Simulation summary

Task: estimate the SevenNet-l3i5 (machine-learned potential) result for PbGeO2 [Cmc2_1].
Answer: frequency of the lowest Γ-point optical mode (negative values denote imaginary frequencies) -118.9 cm^-1

Task: estimate the LDA result for 2H-SiGe (+2% strain along [1-100], no Poisson relaxation).
Answer: frequency of the lowest Γ-point optical mode (negative values denote imaginary frequencies) 70.70 cm^-1

Q: What does EAM (force field) give for Ni5Au2 [C2/m]?
A: The frequency of the lowest Γ-point optical mode (negative values denote imaginary frequencies) is 72.48 cm^-1.

Q: What does PBEsol give for Ca2NF [P-3m1]?
A: The frequency of the lowest Γ-point optical mode (negative values denote imaginary frequencies) is -25.79 cm^-1.

Q: What does GFN1-xTB (tight binding) give for InAuAl2P4 [Pmm2]?
A: The frequency of the lowest Γ-point optical mode (negative values denote imaginary frequencies) is 47.43 cm^-1.

Q: What does PET-OMat-S (machine-learned potential) give for Mg3Zn3S5Se [P3m1]?
A: The frequency of the lowest Γ-point optical mode (negative values denote imaginary frequencies) is 34.15 cm^-1.

Task: estimate the PET-OMat-S (machine-learned potential) result for Ga4PAs2Sb [Pmm2].
Answer: frequency of the lowest Γ-point optical mode (negative values denote imaginary frequencies) 57.63 cm^-1

Q: What does PBEsol give for AlSb (+2.4% (111) biaxial strain, out-of-plane dimension fixed)?
A: The frequency of the lowest Γ-point optical mode (negative values denote imaginary frequencies) is 293.1 cm^-1.

Task: estimate the PET-OMAD-S (machine-learned potential) result for Ge4SSe3 [P4/mmm].
Answer: frequency of the lowest Γ-point optical mode (negative values denote imaginary frequencies) -110.9 cm^-1

Task: estimate the PBEsol result for InScN2 [P3m1].
Answer: frequency of the lowest Γ-point optical mode (negative values denote imaginary frequencies) 121.6 cm^-1 and orientationally averaged electronic relative permittivity εr,∞ 6.930

Q: What does SevenNet-0 (machine-learned potential) give for NaLaTi2O6 [I-42m]?
A: The frequency of the lowest Γ-point optical mode (negative values denote imaginary frequencies) is -104.1 cm^-1.

Task: estimate the SevenNet-l3i5 (machine-learned potential) result for MoNbCN [R3m].
Answer: frequency of the lowest Γ-point optical mode (negative values denote imaginary frequencies) -119.0 cm^-1

Q: What does PBEsol give for a 2D form of In2SeS?
A: The frequency of the lowest Γ-point optical mode (negative values denote imaginary frequencies) is 70.82 cm^-1.

Task: estimate the PBE result for α-MoSi2 (ε_[001] = -2.4%, uniaxial).
Answer: frequency of the lowest Γ-point optical mode (negative values denote imaginary frequencies) 268.1 cm^-1

Q: What does PBE give for TiTaCu2 [Fm-3m]?
A: The frequency of the lowest Γ-point optical mode (negative values denote imaginary frequencies) is 124.4 cm^-1.

Task: estimate the PET-MAD-S 1.6 (machine-learned potential) result for PaIr3 [Pm-3m] ((001) in-plane biaxial strain of +1.2%).
Answer: frequency of the lowest Γ-point optical mode (negative values denote imaginary frequencies) 106.2 cm^-1

Q: What does PBEsol give for matlockite-type SrFCl [P4/nmm] (ε_[100] = +3%, uniaxial)?
A: The frequency of the lowest Γ-point optical mode (negative values denote imaginary frequencies) is 101.5 cm^-1, the orientationally averaged electronic relative permittivity εr,∞ is 2.975 and the orientationally averaged refractive index in the long-wavelength limit is 1.725.
Experimentally, unstrained SrFCl (P4/nmm) has an electronic permittivity of 2.71 (in the basal plane) and a refractive index of 1.627 (at 589 nm, least principal value).

Q: What does PBEsol give for InSb ((001) in-plane biaxial strain of +2%) (remark: doubtful: differences from other cells or methods may come from unequal k-meshes, smearings or other settings)?
A: The frequency of the lowest Γ-point optical mode (negative values denote imaginary frequencies) is 168.4 cm^-1.

Q: What does PBEsol give for A-type Y2O3 [P-3m1]?
A: The frequency of the lowest Γ-point optical mode (negative values denote imaginary frequencies) is 140.1 cm^-1, the orientationally averaged electronic relative permittivity εr,∞ is 4.503, the orientationally averaged refractive index in the long-wavelength limit is 2.122 and the birefringence n∥ − n⊥ relative to the optic axis is -0.043.
Experimentally, Y2O3 (Ia-3) has an electronic permittivity of 3.64 and a refractive index of 1.92 (average index).

Q: What does SevenNet-0 (machine-learned potential) give for La2Ge [P6_3/mmc]?
A: The frequency of the lowest Γ-point optical mode (negative values denote imaginary frequencies) is -25.77 cm^-1.

Task: estimate the RPBE result for HfSi [Cmmm].
Answer: frequency of the lowest Γ-point optical mode (negative values denote imaginary frequencies) 88.15 cm^-1

Task: estimate the PET-OMat-S (machine-learned potential) result for hexagonal Pd2Si.
Answer: frequency of the lowest Γ-point optical mode (negative values denote imaginary frequencies) 19.89 cm^-1

Q: What does SevenNet-0 (machine-learned potential) give for AgSbZr2O6 [P4/mmm]?
A: The frequency of the lowest Γ-point optical mode (negative values denote imaginary frequencies) is -266.4 cm^-1.

Task: estimate the SevenNet-l3i5 (machine-learned potential) result for Au6AsPO8 [P23].
Answer: frequency of the lowest Γ-point optical mode (negative values denote imaginary frequencies) -98.56 cm^-1

Q: What does PBE+D3(BJ) give for MoSSe [P-6m2] (-0.8% biaxial strain in the (0001) plane)?
A: The frequency of the lowest Γ-point optical mode (negative values denote imaginary frequencies) is 34.80 cm^-1.

Q: What does PBE give for CuAlSiSe4 [I-4] (+3% (001) biaxial strain, out-of-plane dimension fixed)?
A: The frequency of the lowest Γ-point optical mode (negative values denote imaginary frequencies) is 68.06 cm^-1.

Task: estimate the PBE result for beta-Ge3N4 (ε_[0001] = +1.6%, uniaxial).
Answer: frequency of the lowest Γ-point optical mode (negative values denote imaginary frequencies) 104.7 cm^-1 and orientationally averaged electronic relative permittivity εr,∞ 5.330

Q: What does EAM (force field) give for B11 ZrAg (-1.5% (100) biaxial strain, out-of-plane dimension fixed)?
A: The frequency of the lowest Γ-point optical mode (negative values denote imaginary frequencies) is 121.8 cm^-1.

Task: estimate the PET-MAD-S 1.6 (machine-learned potential) result for NbTiRu2O8 [P2/m].
Answer: frequency of the lowest Γ-point optical mode (negative values denote imaginary frequencies) -119.8 cm^-1

Task: estimate the PBEsol result for L10 PdZn [P4/mmm] (ε_[100] = +2%, uniaxial).
Answer: frequency of the lowest Γ-point optical mode (negative values denote imaginary frequencies) 180.6 cm^-1

Task: estimate the PBE result for marcasite-type RuP2 [Pnnm].
Answer: frequency of the lowest Γ-point optical mode (negative values denote imaginary frequencies) 188.5 cm^-1

Task: estimate the SevenNet-l3i5 (machine-learned potential) result for Hf3Mo2CrN6 [P3m1] (remark: not the ground state).
Answer: frequency of the lowest Γ-point optical mode (negative values denote imaginary frequencies) 42.39 cm^-1